We ran OFR2 on trigonal Cu₉Pd₂Li (space group P-3m1) and found that its atomic volume is 12 Å³ per atom.
When CsRbTe2 (space group Pmc21) (-2% biaxial strain in the (001) plane) is calculated with r²SCAN, the atomic volume is 42 Å³ per atom.
In the lab, unstrained SiS2 (I-42d) shows a volume of 21.34 Å³/atom (diffraction). When tetragonal SiS2 (space group I-42d) (-1.6% biaxial strain in the (001) plane) is calculated with MS-PBEl, the atomic volume is 23 Å³ per atom.
We ran r2SCAN+rVV10 on trigonal Zn₂Ag₂MgSr (space group P-3m1) and found that its atomic volume is 21 Å³ per atom.
When ZrSrSi2O7 (P21/c) is measured, the volume is 13.28 Å³/atom (295 K, diffraction). We ran r2SCAN+D3(BJ) on monoclinic ZrSrSi₂O₇ (space group C2) and found that its atomic volume is 13 Å³ per atom.
When rhombohedral Mo₂VTi₂ (space group R-3m) is calculated with MACE-MPA-0 (machine-learned potential), the atomic volume is 16 Å³ per atom.
We ran r²SCAN on A15 IrMo₃ (at a pressure of 5 GPa) and found that its atomic volume is 15 Å³ per atom.
We ran r²SCAN on orthorhombic sodium aurate (space group Cmcm) and found that its atomic volume is 15 Å³ per atom.
When monoclinic CuRb₂Sc₃O₆ (space group C2/m) is calculated with GGA-PBEsol (remark: doubtful: it relaxed to a cell whose proportions differ from the given one's by over 8%), the atomic volume is 14 Å³ per atom.
When tetragonal Mg₄RbSb₃ (space group P4/mmm) (at a pressure of 2 GPa) is calculated with MS2, the atomic volume is 29 Å³ per atom.
We ran MACE-MPA-0 (machine-learned potential) on cubic CoIrZrMg (space group F-43m) and found that its atomic volume is 16 Å³ per atom.
We ran r2SCAN+D3(BJ) on Nb3SeS8 (space group C2/m) and found that its atomic volume is 20 Å³ per atom.
Experimentally, NiSb (P63/mmc) has a volume of 17.22 Å³/atom (diffraction). We ran optB88-vdW on hexagonal nickel antimonide and found that its atomic volume is 18 Å³ per atom.
In experiments on unstrained AuNb3 (Pm-3n), the volume is 17.56 Å³/atom (diffraction). We ran WC on A15 AuNb₃ (+3% (111) biaxial strain) and found that its atomic volume is 18 Å³ per atom.
We ran r2SCAN+rVV10 on tetragonal NiRu₂W (space group P4/mmm) ([001] axis strained uniaxially by +1%) and found that its atomic volume is 13 Å³ per atom.
When monoclinic CdMg₂TeSe₂ (space group P2₁) is calculated with optB88-vdW, the atomic volume is 30 Å³ per atom.
When tetragonal CdBeGeS₄ (space group I-4) is calculated with MACE-MPA-0+D3(BJ) (machine-learned potential), the atomic volume is 20 Å³ per atom.
When trigonal ordered Hf₀.₂₅Zr₀.₂₅Ti₀.₅S₂ (space group P3m1) is calculated with rVV10, the atomic volume is 21 Å³ per atom.
When triclinic YPSe₄ (space group P-1) (at a pressure of 0.5 GPa) is calculated with LDA, the atomic volume is 25 Å³ per atom.
When monoclinic AgMgSe₂O₆ (space group C2/m) ([100] axis strained uniaxially by +2.4%) is calculated with HSE12, the atomic volume is 15 Å³ per atom.
We ran r²SCAN on tetragonal Ga₂CuTa (space group P4/mmm) and found that its atomic volume is 15 Å³ per atom.
We ran r²SCAN on cubic ZnNiAs (space group F-43m) and found that its atomic volume is 15 Å³ per atom.
When tetragonal Cd₃RuFe₂ (space group P4/mmm) is calculated with r²SCAN, the atomic volume is 17 Å³ per atom.
We ran AM05 on rhombohedral PtLaSi₂ (space group R-3m) and found that its atomic volume is 19 Å³ per atom.
When tetragonal GaZn₂Cu (space group P4/mmm) is calculated with HISS, the atomic volume is 15 Å³ per atom.
We ran PET-MAD-S 1.6 (machine-learned potential) on Cs2ClBr (space group P4/mmm) and found that its atomic volume is 46 Å³ per atom.
When TiAl4 (space group I4/m) is calculated with r2SCAN+SOC, the atomic volume is 16 Å³ per atom.
When Nb2CuCS2 (space group P3m1) is calculated with PET-OMat-S (machine-learned potential), the atomic volume is 15 Å³ per atom.
When tetragonal K₄OBrI (space group I4mm) is calculated with GGA-PBEsol, the atomic volume is 32 Å³ per atom.
When orthorhombic CdCaSrAsSb (space group Cmc2₁) ([100] axis strained uniaxially by -1%) is calculated with MACE-MPA-0 (machine-learned potential), the atomic volume is 29 Å³ per atom.
We ran GGA-PBEsol on rhombohedral ordered Mg₀.₅Cd₀.₅Te (space group R3m) ([0001] axis strained uniaxially by -2%) and found that its atomic volume is 34 Å³ per atom.
We ran SG4 on monoclinic ordered CdSiP₀.₅Sb₁.₅ (space group C2) and found that its atomic volume is 27 Å³ per atom.